Task: estimate the DFT (PBE) result for the neutral N vacancy in BN in No. 216 (32-atom simulation cell, B-rich chemical potentials).
Answer: formation energy 5.39 eV

Q: What does DFT (PBE) give for L12 Pd3Pt in Pm-3m?
A: The ΔH_mix from the Fm-3m end members Pd and Pt is -17.27 meV per atom.

Q: What does SCAN give for the (0 0 1) facet of rock-salt MgSe (5.4 Å thick film)?
A: The valence band maximum below the vacuum level is 5.82 eV.

Task: estimate the SCAN result for the (11-20) facet of PbSnSeTe in No. 160 (6.6 Å thick film).
Answer: EA 4.10 eV

Q: What does DFT (PBEsol) give for the (110) surface of AgI in Fm-3m (12.7 Å film)?
A: The computed smallest direct gap is 0.754 eV.
When bulk AgI (wurtzite, P63mc) is measured, the band gap is 2.8 eV (300 K).

Task: estimate the DFT (PBEsol) result for neutral Ga on the Se site in a sheet of ordered GaSe0.5S0.5 (32-atom cell, μi = μi(pure element)).
Answer: formation energy 3.27 eV

Task: estimate the DFT (PBEsol) result for Cu substituting for Ni (next to 4 Co, 4 Ni and 4 Sb) in Co3Ni3Sb2 in No. 99 (doped with 16.7% copper).
Answer: near-Fermi-level density of states (DOS, window half-width ≈ 0.4 eV) 0.853 states/eV per atom, net μ_spin per cell 2.127 μ_B and largest local spin magnetic moment μ_spin 0.642 μ_B

Q: What does HSE06 hybrid DFT give for the (0 0 1) facet of B1 RbBr (17.0 Å thick film)?
A: The computed band-gap energy is 5.35 eV.
As measured, bulk RbBr (Fm-3m) has a band gap of 7.5 eV (at an uncertain temperature).

Q: What does DFT (PBEsol) give for neutral Li at an interstitial site in ordered Ge0.5Si2.5N4 in No. 6 (28-atom supercell)?
A: The computed max. energy gap near EF is 3.885 eV and the computed gap between the highest occupied and lowest unoccupied levels is 0.000 eV.

Task: estimate the EAM (force field) result for the (100) surface of CuAl6 in C2/m (8.9 Å film).
Answer: surface energy 1.12 J m⁻²

Task: estimate the DFT (PBEsol) result for C substituting for N (site 1 of 2) in beta-Ge3N4 in No. 176 (1 out of 16).
Answer: lattice parameter a 8.152 Å, c-axis lattice parameter 3.091 Å, average bond length at the dopant site (3 nearest neighbors) 1.908 Å and relative variation of the volume per atom 1.217 %

Q: What does HSE06@PBE give for In2Si2O7 in No. 12?
A: The computed band-gap energy is 4.44 eV.